First-principles data

At the MACE-MPA-0 (machine-learned potential) level, In2Hf5 (C2/m) shows a softest optical mode frequency at q = 0 (negative if unstable) of 52.21 cm^-1.

At the PBEsol level, C substituting for O (site 8 of 8) in SiO2 (C2/m) (1 in 24) shows a substitution energy E_sub of 8.26 eV.

According to r2SCAN, a neutral N interstitial in Sc4AuSeS2 (P2/m) (32-atom cell) has a DOS near EF (about ±0.4 eV) of 0.514 states/eV per atom.

According to r2SCAN, Pb_{Si} in PdRuGeSi (Pmn2_1) (on 1 of 8 sublattice sites) (remark: doubtful) has a substitution energy E_sub of 2.24 eV.

According to HSE06+D3, an atomically thin sheet of MoWS4 (Pc) (2-layer slab) has a calculated bandgap energy of 2.02 eV. As measured, MoWS4 (alloy, P63/mmc) has a band gap of 2.2 eV (1 layer, 300 K, scanning tunnelling spectroscopy).

According to r2SCAN, Ga2Ni3Mo (P4/mmm) has a volume of 12.2 Å³ per atom.

At the TM level, NbW2TiO8(0 1 0) surface (Imm2) (10.3 Å thick film) (remark: doubtful: it includes the strain energy of another functional's geometry) shows a surface formation energy of 1.32 J m-2.

At the HISS level, the (10-10) surface of Sc3RhIn3Sn2 (P-62m) (6.3 Å film) shows a WF of 4.18 eV.

According to HSE06, Ga substituting for Pt in L12 Pt3Ag (Pm-3m) (16.7% Ga) has a DOS near EF (about ±0.4 eV) of 0.434 states/eV per atom.

At the PBEsol level, Al3Fe(0 0 1) surface (P4_2/mnm) (6.3 Å thick film) shows a surface formation energy of 2.29 J m-2.

According to PET-OMat-S (machine-learned potential), Li substituting for Zn in Nb4ZnSnC2 (P-6m2) (1 in 4) has a substitution energy E_sub of 0.86 eV.

At the PBEsol level, ScCa2SbO6(0 1 0) surface (P2_1/c) (11.3 Å thick film) shows an E_vac − E_CBM of 3.79 eV.

According to r2SCAN, a sheet of SnO2 (P-3m1) (3 layers) has an electron band mass of 0.29 m_0.

At the PBEsol level, Tl substituting for In in LaInPo2 (Amm2) (1 in 6) shows a calculated E_LUMO − E_HOMO of 0.073 eV.

At the HSE06 level, a (100) surface slab of Pd8Nb (~8 Å slab cut parallel to {110} of the cubic parent structure, with Ag occupying the outermost Pd sites) shows a WF of 4.27 eV.

According to r2SCAN, Ir_{Si} (site 2 of 2) in β-FeSi2 (on 1 of 16 sublattice sites) (remark: doubtful) has a net μ_spin per cell of 1 Bohr magnetons and a highest spin magnetic moment among all atomic sites of 1.360 Bohr magnetons.

At the PET-OMat-S (machine-learned potential) level, Rh5Cr (Cm) shows an arithmetic mean of the Voigt and Reuss shear moduli of 112.9 GPa, a Hill Young's modulus EH of 294.6 GPa, a Poisson's ratio (Voigt–Reuss–Hill average) of 0.304, an isotropic aggregate VP of 5.915 km/s, a speed of sound (shear waves, polycrystal) of 3.136 km/s and a Debye temperature derived from elastic moduli of 436.5 K.

According to r2SCAN, Zn substituting for Fe in Fe2TlSe2 (I4/mmm) (1 in 10) (remark: doubtful: the cells may differ in a second way, such as a distortion that only some of them made, so their differences needn't come from the stated change) has a DOS near EF (about ±0.4 eV) of 0.269 states/eV per atom and a spin polarisation in the vicinity of the Fermi level of -96.99 %.

At the LDA level, Cu10PtAg (I4/mmm) shows a calculated bandgap energy of 0.00 eV.

According to LDA, a neutral Cl-on-Os antisite in OsTlCl6 (R-3m) (32-atom cell, from the pure elements) (remark: doubtful: it includes the strain energy of another functional's geometry) has a defect formation energy of 4.81 eV.

According to HSE06, Au_{Bi} (next to 3 S) in sulphotsumoite (Bi3Te2S) (on 1 of 18 sublattice sites) has a calculated largest gap near EF of 0.346 eV and a calculated E_LUMO − E_HOMO of 0.000 eV.

According to LDA, AlY6Te2(10-10) surface (P-62m) (14.2 Å thick film) has a DOS near EF (about ±0.2 eV) of 1.279 states/eV per atom.

According to r2SCAN, Ge_{Ga} in Ga2AgAsSe2 (I-4m2) (on 1 of 10 sublattice sites) has a substitution energy E_sub of 1.69 eV.

According to HSE06, FrHO (Cmc2_1) has a bulk modulus B0 of 8 GPa.

According to HSEsol, the (11-20) surface of LaFe (R-3m) (5.9 Å film) (remark: doubtful: the result may owe much to the strain of another method's geometry) has a highest spin magnetic moment among all atomic sites of 2.488 Bohr magnetons.

At the r²SCAN+rVV10 level, CoAgF4(0 1 0) surface (Cmmm) (14.5 Å thick film) (remark: not the ground state) shows an ionization energy of 7.46 eV.

At the r²SCAN+D3(BJ)-ATM level, the (110) surface of AgCu4Zn5 (P4/mmm) (4.0 Å film) shows a WF of 4.44 eV.

According to HSE06, a (001) surface slab of Sn2CuLi2 (thickness ≈ 10 Å, In substituted for the outermost Li) has a calculated bandgap energy of 0.00 eV.

According to SCAN+rVV10, a (100) film of HgZnSe2 (about 11 Å thick ({10-10} on the underlying hexagonal axes), with Te for the outermost Se) has an E_vac − E_CBM of 4.33 eV.

At the r2SCAN level, MnHfO4 (P2/c) (remark: not the ground state) shows a directional harmonic mean hole mass ⟨1/mh*⟩⁻¹ of 1.828 m_0 and a highest spin magnetic moment among all atomic sites of 2.574 Bohr magnetons.

According to r2SCAN, Ir4Fe2Cr3 (Immm) (remark: not the ground state; doubtful) has an isotropic aggregate VP of 5.284 km/s, a speed of sound (shear waves, polycrystal) of 3.032 km/s and a Debye temperature derived from elastic moduli of 421.9 K.

At the PBEsol level, the (101) surface of Mg3Au2In (P4/mmm) (12.5 Å film) shows a WF of 3.98 eV.